DFT results

## tetragonal ordered Ir3Si0.5Ge0.5 (space group I-42m), uniaxial strain ∥ [001]: +2.25%
HSE06 results
average volume per atom: 14 Å3/atom

## tetragonal SrC2, (110) in-plane biaxial strain of +2.4%
PBEsol results
average volume per atom: 19 Å3/atom
expt.: unstrained SrC2 (I4/mmm): volume = 19.09 Å³/atom (diffraction)

## LaNaSeTe (space group R-3m)
PBEsol results
average volume per atom: 31 Å3/atom

## trigonal LaYO3 (lanthanum yttrium oxide) (space group P3m1), (0001) in-plane biaxial strain of -1.5%
PBEsol results
average volume per atom: 14 Å3/atom

## orthorhombic ordered Mg0.5Zn0.5S (space group Pmc2_1)
HSE06 results
average volume per atom: 21 Å3/atom

## orthorhombic ZrMoGe4 (zirconium molybdenum germanide) (space group Cmmm)
LDA results
average volume per atom: 16 Å3/atom

## monoclinic ordered ReS1.5Se0.5 (space group Pm)
vdW-DF-C09 results
average volume per atom: 18 Å3/atom

## rhombohedral WTe3Se8 (space group R-3m), under an applied pressure of 1 GPa
rVV10 results
average volume per atom: 27 Å3/atom

## rhombohedral Mg2Zn3S4Se (space group R3m)
PBEsol results
average volume per atom: 21 Å3/atom

## TaVN2 (space group Pmm2)
optPBE-vdW results
average volume per atom: 10 Å3/atom

## monoclinic La2Al2TeSe3 (space group Pm)
r2SCAN results
average volume per atom: 26 Å3/atom

## cubic CsRbV2N4 (cesium rubidium vanadium nitride) (space group F-43m), uniaxial strain ∥ [110]: +2%
PBEsol results
average volume per atom: 18 Å3/atom

## rhombohedral CaMgSbI (space group R-3m)
HSE06+D3 results
average volume per atom: 34 Å3/atom

## orthorhombic MgZn4SeTe4 (space group Imm2)
vdW-DF3-opt2 results
average volume per atom: 28 Å3/atom

## orthorhombic Cu2SiS3 (space group Cmc2_1), uniaxial strain ∥ [100]: +2%
B3LYP results
average volume per atom: 19 Å3/atom

## TaPt2 (space group I4/mmm)
r2SCAN results
average volume per atom: 16 Å3/atom
expt.: TaPt2 (Cmcm): volume = 15.90 Å³/atom (diffraction)

## orthorhombic Nb2S5 (niobium sulfide) (space group Fdd2)
PBEsol results
remark: doubtful
average volume per atom: 28 Å3/atom

## tetragonal CdSiN2 (space group I-42d), under an applied pressure of 15 GPa
PET-OMat-S+D3(BJ) (machine-learned potential) results
average volume per atom: 11 Å3/atom

## Bi2O3 (space group R3m)
r²SCAN+D3(BJ) results
average volume per atom: 18 Å3/atom
expt.: Bi2O3 (P-421c): volume = 16.88 Å³/atom (diffraction)

## ScInS3 (space group P21/m), -0.75% uniaxial strain along [010]
r²SCAN+D3(BJ) results
average volume per atom: 24 Å3/atom

## CaAgSeBr (space group R-3m)
SevenNet-0+D3(BJ) (machine-learned potential) results
average volume per atom: 26 Å3/atom

## Cd2HfO4 (space group C2/m), +2.25% biaxial strain in the (001) plane
optB88-vdW results
average volume per atom: 14 Å3/atom

## RbNaZn2P2 (space group P-3m1)
PET-OMat-S (machine-learned potential) results
average volume per atom: 24 Å3/atom

## orthorhombic MgCN2 (space group Pnma), under an applied pressure of 6 GPa
PBEsol results
average volume per atom: 10 Å3/atom